First-principles data

DFT (PBE) run on O3-LiNiO₂, +0.75% biaxial strain in the (0001) plane finished: atomic volume = 8.7 Å3/atom
DFT (PBE) run on ordered Sn₀.₅Ge₀.₅O₂ (Cmmm) finished: atomic volume = 11.5 Å3/atom
r2SCAN+rVV10 run on stibnite-type Bi₂S₃ finished: atomic volume = 25.0 Å3/atom; vs expt.: volume = 25.36 Å³/atom (diffraction)
DFT (PBE) run on Se₅TaV (I4mm), at 2 GPa finished: atomic volume = 36.0 Å3/atom
DFT (PBE) run on zinc-blende SZn, -1.5% biaxial strain in the (001) plane finished: atomic volume = 19.8 Å3/atom; vs expt.: unstrained SZn (F-43m): volume = 19.84 Å³/atom (diffraction)
DFT (PBE) run on AlTe₈V₄ (F4̄3m) finished: atomic volume = 26.5 Å3/atom
MACE-MPA-0 (machine-learned potential) run on 2H-AsGa, -2% biaxial strain in the (10-10) plane finished: atomic volume = 23.1 Å3/atom; vs expt.: unstrained AsGa (F-43m): volume = 22.59 Å³/atom (diffraction)
DFT (PBE) run on Bi₂Na (Fd3̄m) finished: atomic volume = 34.8 Å3/atom
DFT-LDA run on Ti (Im-3m) finished: atomic volume = 15.8 Å3/atom; vs expt.: volume = 17.68 Å³/atom (298 K, diffraction)
DFT (PBE) run on MgN₂Si (R3m) finished: atomic volume = 11.1 Å3/atom
PBE+U run on FeCo3Si2O8 (Imma) finished: atomic volume = 10.2 Å3/atom
LAK run on ordered Sc₀.₅In₀.₅N (R3̄m) finished: atomic volume = 12.3 Å3/atom
MACE-MPA-0 (machine-learned potential) run on TlInTe5 (I-4), I-4 order with 33% unlike pairs finished: atomic volume = 36.2 Å3/atom
DFT (r2SCAN) run on AsGa₃O₁₂P₂ (C2), +1.6% biaxial strain in the (100) plane finished: atomic volume = 13.4 Å3/atom
PET-MAD-S 1.6 (machine-learned potential) run on CGe₃ (P3m1) finished: atomic volume = 17.0 Å3/atom
DFT (PBE) run on SrTiO3 (Amm2), -2% biaxial strain in the (010) plane finished: atomic volume = 12.0 Å3/atom; vs expt.: unstrained SrTiO3 (Pm-3m): volume = 11.91 Å³/atom (diffraction)